Q: What does DFT-PBEsol give for Hg3Mg4Se7 [R3, #146]?
A: The elastic constant C33 is 76.86 GPa, the elastic constant C44 is 12.53 GPa, the highest zone-centre vibration of the computed cell is 285.4 cm⁻¹, the Poisson's ratio (Hill average) is 0.365, the longitudinal speed of sound in a polycrystal is 3.527 km/s and the transverse speed of sound in a polycrystal is 1.626 km/s.

Q: What does DFT-r2SCAN give for CoPdAg2In [P3m1]?
A: The net moment is 0.4 μB/atom.

Q: What does DFT-r2SCAN give for BaN2 [C2/c, #15]?
A: The lattice constant a is 7.144 Å, the lattice constant b is 4.407 Å, the lattice constant c is 7.280 Å, the density is 4.957 g/cm³, the mean distance to the nearest neighbour is 1.695 Å and the β of the conventional cell is 104.8 °.
Measurements on BaN2 (C2/c) find a = 7.161, b = 4.378, c = 7.219 Å (298 K, powder X-ray diffraction, on the paper's own axes).

Task: estimate the rev-vdW-DF2 result for CaZr2Pt2 [I4/mmm, #139].
Answer: calculated band gap 0.0 eV

Task: estimate the r2SCAN+SOC result for Al5P2AsSb2 [I-4m2, #119].
Answer: mean electron mass 0.34 m_e

Q: What does r2SCAN+D3(BJ) give for InAlTe3 [C2/m]?
A: The highest zone-centre vibration of the computed cell is 333.9 cm⁻¹.

Task: estimate the DFT-PBEsol result for Ba2ReH7 [Cm, #8].
Answer: bulk modulus 39 GPa

Q: What does rVV10 give for Sb2O3 [P21/c] (-2.4% biaxial strain in the (010) plane) (remark: without LO-TO splitting)?
A: The top optical phonon is 592 cm-1.
When unstrained Sb2O3 (Pccn) is measured, the highest zone-centre phonon is 683 cm⁻¹ (by Raman scattering).

Q: What does DFT-r2SCAN give for Cs2Mg2CuAgSe4 [C2/m, #12] (remark: doubtful)?
A: The hole mass (harmonic mean over directions) is 1.108 m_e.

Task: estimate the DFT-PBEsol result for YScCu2Ge2 [P3m1, #156].
Answer: lowest optical phonon at the zone centre (negative if imaginary) 90.98 cm⁻¹

Q: What does HSE06+D3 give for GeCl3 [R-3, #148] (keeping the SiCl3 lattice)?
A: The calculated smallest direct gap is 4.884 eV.

Q: What does LAK give for ordered AlAs0.5Sb0.5 [R3m, #160] (+1% [11-20] uniaxial strain)?
A: The volume is 27 Å³/atom.